[GFN1-xTB (tight binding)] zirconium diselenide [P3̄m1], -1.5% strain applied along the [112̄0] axis (remark: doubtful: it relaxed to a cell whose proportions differ from the given one's by over 8%; without LO-TO splitting): top zone-centre optical mode = 193 1/cm
[PBE] antimony tritelluride, free-standing 2D crystal, -1.6% uniaxial strain along the shortest lattice vector (remark: without LO-TO splitting): top zone-centre optical mode = 171 1/cm
[GFN1-xTB (tight binding)] ordered Ta₀.₅Nb₀.₅WS₄ [Pmm2] (remark: without LO-TO splitting): top zone-centre optical mode = 411 1/cm
[PBEsol] CuInO2 [P63/mmc], on the lattice of CuGaO2 (remark: without LO-TO splitting): top zone-centre optical mode = 921 1/cm [experiment: unstrained CuInO2 (3-layer polytype, R-3m): highest zone-centre phonon = 678 cm⁻¹ (powder, Raman)]
[GFN1-xTB (tight binding)] Si3GeSn2 [I-4m2], at 2 GPa (remark: without LO-TO splitting): top zone-centre optical mode = 384 1/cm
[SevenNet-0 (machine-learned potential)] LiBGeO4 [I-4], -2.4% biaxial strain in the (001) plane (remark: without LO-TO splitting): top zone-centre optical mode = 867 1/cm
[LDA] Zn4SSe2Te [Amm2] (remark: without LO-TO splitting): top zone-centre optical mode = 294 1/cm
[PBEsol] ordered Hf₀.₅Ti₀.₅Se₂ [Pc] (remark: without LO-TO splitting): top zone-centre optical mode = 294 1/cm
[PBE] wurtzite cadmium selenide [P6₃mc] (remark: without LO-TO splitting): top zone-centre optical mode = 174 1/cm
[PBE] Sn11Si [Cm] (remark: without LO-TO splitting): top zone-centre optical mode = 293 1/cm
[PBE] galena (lead sulphide), +2.4% [001]/[110] shear strain (remark: without LO-TO splitting): top zone-centre optical mode = 53 1/cm [experiment: unstrained PbS (Fm-3m): highest zone-centre phonon = 65.04 cm⁻¹ (300 K, zone-centre TO phonon)]
[MACE-MPA-0 (machine-learned potential)] ordered Ir₂Ge₀.₅Si₀.₅ [P6̄m2] (remark: without LO-TO splitting): top zone-centre optical mode = 281 1/cm
[SevenNet-0 (machine-learned potential)] hunchunite (Au₂Pb), +3.6% (110) biaxial strain, out-of-plane dimension fixed (remark: without LO-TO splitting): top zone-centre optical mode = 120 1/cm
[PBEsol] Li2CaGeO4 [I-42m], -1% biaxial strain in the (001) plane (remark: without LO-TO splitting): top zone-centre optical mode = 709 1/cm
[LDA] Li₂Ag₄S₃ [P3̄m1] (remark: without LO-TO splitting): top zone-centre optical mode = 363 1/cm
[EAM (force field)] CuAl₃ [C2/m], under uniaxial strain of +2.4% in the [100] direction, other dimensions fixed (remark: without LO-TO splitting): top zone-centre optical mode = 427 1/cm